Calculated properties

As measured, unstrained Bi1 O2 Y2 (I4/mmm) has a band gap of 0 eV (a metal, no gap). Within hybrid DFT (HSE06), Bi1 O2 Y2 (I4/mmm) (under biaxial strain of +1.2% in the (100) plane) is found to have a calculated band-gap energy of 0.00 eV. Within DFT (r2SCAN), Rb2NaHgF6 (Fm-3m) (on the lattice of Rb2NaZnF6) is found to have an average nearest-neighbor distance ⟨d$_{NN}$⟩ of 2.267 angstrom and an average distance from the Hg site to its 6 nearest neighbors of 2.121 angstrom. Lu2 N1 (R$\bar{3}$m) was studied in rVV10, where its ΔE$_{f}$ equals -1.15 eV per atom. D03 Fe$_{3}$Ge (+1.2% uniaxial deformation along [111]) was studied in DFT (r2SCAN), where its lowest optical-branch frequency at the BZ center (negative for an imaginary mode) equals 184.1 cm^-1. Within PET-OMat-S (machine-learned potential), As2 Hf1 Na2 (P$\bar{3}$m1) is found to have a B$_{0}$ of 28 GPa. Within r2SCAN+D3(BJ), Ga1 Mg2 N4 P1 (Pmn2$_{1}$) is found to have a mean atomic volume of 10.9 Å3/atom. Within DFT (r2SCAN), C6 Ge5 W1 (C222) is found to have a crystallographic density D$_{x}$ of 6.922 g cm⁻³, an average nearest-neighbor distance ⟨d$_{NN}$⟩ of 1.999 angstrom, an a of 4.604 angstrom, a unit-cell edge length b of 13.98 angstrom, a c of 4.615 angstrom and an average distance from the Ge site to its 4 nearest neighbors of 2.001 angstrom. Al3 In2 P2 Sb3 (R3m) (2 GPa) was studied in CAM-B3LYP, where its calculated direct gap E$_{g}$,dir equals 3.020 eV. Within DFT (r2SCAN), Cd2 Ga1 Na1 S4 (I$\bar{4}$2m) is found to have an a of 6.085 angstrom, a c of 10.46 angstrom, a crystallographic density D$_{x}$ of 3.822 g cm⁻³, an average nearest-neighbor distance ⟨d$_{NN}$⟩ of 2.401 angstrom and an average distance from S to its 4 nearest neighbors of 2.526 angstrom. Ga3 In1 P4 (P3m1) was studied in PET-MAD-S 1.6 (machine-learned potential), where its mean atomic volume equals 21.6 Å3/atom. Within PET-MAD-S 1.6 (machine-learned potential), Al1 Ca3 Ga2 Nb1 O14 Si2 (C2) (uniaxial ε_[100] = +1%, ε$_{⊥}$ = 0) is found to have a strain energy per atom of 0.584 meV atom⁻¹ and a uniaxial tensile stress (negative in compression) of 1.533 GPa. Within DFT (r2SCAN), SrMgAgZn (R3m) is found to have a (ρλ)_ab of 11.93 10⁻¹⁶ Ω m² and an out-of-plane (c-axis) ρλ product of 18.14 10⁻¹⁶ Ω m². Within PET-OMat-S (machine-learned potential), As2 Ga3 Li1 Te2 (P$\bar{4}$m2) is found to have a B$_{0}$ of 39 GPa. Hf2 N2 S1 (P$\bar{3}$m1) was studied in DFT (r2SCAN) (remark: without LO-TO splitting), where its maximum zone-center phonon frequency (no LO-TO splitting) equals 628 cm^-1. Ag2 Cu1 Ta1 Te4 (P$\bar{4}$2m) was studied in DFT (r2SCAN), where its a equals 6.398 angstrom, its c equals 6.036 angstrom, its crystallographic density D$_{x}$ equals 6.523 g cm⁻³, its average nearest-neighbor distance ⟨d$_{NN}$⟩ equals 2.637 angstrom, its d$_{min}$(Te–first shell) equals 2.575 angstrom and its d$_{max}$ from Te to its first coordination shell equals 2.772 angstrom. Within HSE06+D3(BJ), S5 Te1 Ti2 W1 (P3m1) (in the WMo$_{2}$S$_{5}$Te lattice) is found to have a net magnetic moment μ of 0.09 μB/atom. 1T-silicon ditelluride (P$\bar{3}$m1) was studied in DFT (r2SCAN), where its electronic density of states near the Fermi level (within about 0.2 eV) equals 0.396 states/eV per atom and its mean carrier speed at the Fermi energy equals 5.185 10⁵ m/s. B1 Ge1 Ta2 (P6$_{3}$/mmc) was studied in DFT (PBEsol), where its electronic density of states near the Fermi level (within about 0.2 eV) equals 0.468 states/eV per atom, its G$_{H}$ equals 86.85 GPa, its VRH Young's modulus equals 228.7 GPa, its second-order elastic constant C$_{11}$ equals 262.8 GPa, its second-order elastic constant C$_{12}$ equals 184.3 GPa and its second-order elastic constant C$_{13}$ equals 160.9 GPa. Within DFT (PBEsol), Au1 O2 Y2 (I4/mmm) is found to have a second-order elastic constant C$_{33}$ of 145.5 GPa, a second-order elastic constant C$_{44}$ of 17.27 GPa, a Hill-averaged Poisson ratio of 0.334, a polycrystalline longitudinal sound velocity of 4.242 km s⁻¹, a transverse elastic wave velocity in the polycrystal of 2.118 km s⁻¹ and a Debye temperature Θ$_{D}$ from the average sound velocity of 273.5 K. Experimentally, Se1 Zr2 (Pnnm) has a volume of 19.98 Å³/atom (diffraction). Se1 Zr2 (P4/nmm) was studied in hybrid DFT (HSE06), where its mean atomic volume equals 21.3 Å3/atom. Measurements on InSb (sphalerite, F-43m) find a band gap of 0.17 eV (300 K, direct). wurtzite InSb (P63mc) was studied in hybrid DFT (HSE06) (remark: doubtful: the gap is so narrow that the bands may be crossed or inverted), where its calculated band-gap energy equals 0.11 eV. H2 K1 N1 (P2$_{1}$/m) was studied in DFT (PBEsol), where its static dielectric constant κ equals 12.6. Within DFT (r2SCAN), CrW3Si8 (C222) is found to have a mean atomic volume of 13.0 Å3/atom. Se6 Sn2 Ti1 (C2/m) was studied in DFT-LDA (remark: doubtful: it includes the strain energy of another functional's geometry), where its ΔE$_{f}$ equals -0.53 eV per atom.